{"compound": "hexagonal CuSe", "system": "+2.4% biaxial strain in (0001), no Poisson relaxation", "method": "PBEsol", "density of states within about 0.4 eV of the Fermi energy [states/eV per atom]": 0.358}
{"compound": "SnGe2O6", "space_group": "C222", "method": "rigid-ion Morse (force field)", "remark": "without LO-TO splitting", "highest Γ-point phonon frequency [cm-1]": 1036}
{"compound": "BiScO3", "space_group": "Pnma", "system": "-3% [100] uniaxial strain", "method": "WC", "calculated VBM–CBM gap [eV]": 2.72}
{"compound": "NbZr2O6", "space_group": "P-3m1", "method": "LDA", "remark": "doubtful: it includes the strain energy of another functional's geometry", "formation enthalpy [eV per atom]": -3.43}
{"compound": "4H-ZnS", "space_group": "P6_3mc", "system": "(0001) biaxial strain, ε = +0.75%", "method": "r2SCANh", "calculated smallest direct gap [eV]": 3.481, "experiment": "unstrained ZnS (4H, P63mc): band gap 3.85 eV"}
{"compound": "Hf2NbTiO8", "space_group": "P-42m", "system": "+1.6% uniaxial strain along [001]", "method": "PBE", "max. atomic spin moment ms [Bohr magnetons]": 0.740, "ΔE vs. the undeformed cell [meV atom⁻¹]": 3.023, "stress along the uniaxial loading direction (positive for tension) [GPa]": 5.937}
{"compound": "Tl2LiSbI6", "space_group": "Fm-3m", "system": "lattice fixed to that of Cs2LiSbI6", "method": "PBEsol", "harmonic mean of the directional hole effective masses [m₀]": 1.324}
{"compound": "HfTa3Al2C2", "space_group": "P3m1", "method": "r²SCAN", "density of states within about 0.2 eV of the Fermi energy [states/eV per atom]": 0.305}
{"compound": "Ba2CdGe2O7", "space_group": "P-42_1m", "method": "AM05", "harmonic mean of the directional hole effective masses [m₀]": 3.175}
{"compound": "nevskite (BiSe)", "system": "-4.5% biaxial strain in (0001), no Poisson relaxation", "method": "PBE+D3(BJ)", "average nearest-neighbor distance [Å]": 2.883, "minimum first-shell distance around Se [Å]": 2.820, "first-shell Se bond distance (max.) [Å]": 3.015}
{"compound": "In2PAs", "space_group": "C2", "method": "MS2", "remark": "doubtful: it includes the strain energy of another functional's geometry", "formation enthalpy [eV per atom]": -0.23}
{"compound": "GeSiN2O", "space_group": "Cc", "method": "MACE-MPA-0 (machine-learned potential)", "remark": "without LO-TO splitting", "highest Γ-point phonon frequency [cm-1]": 927}
{"compound": "Mo4Co3Ni5Sn4", "space_group": "P-43m", "method": "r²SCAN", "remark": "doubtful: it includes the strain energy of another functional's geometry", "formation enthalpy [eV per atom]": 0.19}
{"compound": "BaPbHf2O6", "space_group": "Cm", "method": "r²SCAN", "remark": "doubtful", "formation enthalpy [eV per atom]": -3.30}
{"compound": "Co2NiSi6", "space_group": "I4/mmm", "system": "(110) biaxial strain, ε = +0.8%", "method": "GFN1-xTB (tight binding)", "ΔE vs. the undeformed cell [meV atom⁻¹]": 0.788, "direction-averaged in-plane stress σip (positive for tension) [GPa]": 1.068}
{"compound": "CdZn3O4", "space_group": "Cm", "system": "+3.6% biaxial strain in (001), no Poisson relaxation", "method": "PBE0@PBE", "calculated VBM–CBM gap [eV]": 2.54, "experiment": "CdZn3O4 (alloy, P63mc): band gap 2.46 eV (film, near-band-edge luminescence)"}